Formula & Symmetry & experiment & Theory & Volume per atom [Å³ per atom] \\
\hline
BaTaN$_2$ & P4/nmm & - & DFT (r2SCAN) & 17.2 \\
Mg6CuPb2 & P-62m & - & DFT (r2SCAN) & 22.0 \\
Th2Se4SCl & Pmm2 & - & r2SCAN+rVV10 & 27.3 \\
Cs$_2$GeO$_3$ (caesium metagermanate) & Cmcm & Cs2GeO3 (P21/c): volume 22.51 Å³/atom (diffraction) & r2SCAN+rVV10 & 21.8 \\